Computed values

Task: estimate the DFT-HSE06 result for a thin film exposing the (010) face of CdHg2Te3 (thickness ≈ 14 Å, indexed as {110} in the underlying cubic cell, S substituted for the outermost Te).
Answer: theoretical smallest direct gap 0.828 eV

Task: estimate the DFT-PBE result for the (110) surface of CuBS2 in I-42d (3.5 Å film).
Answer: theoretical smallest direct gap 2.163 eV
Experiment gives CuBS2 (I-42d) an optical gap of 3.61 eV (at an unstated temperature, by diffuse reflectance, on a powder).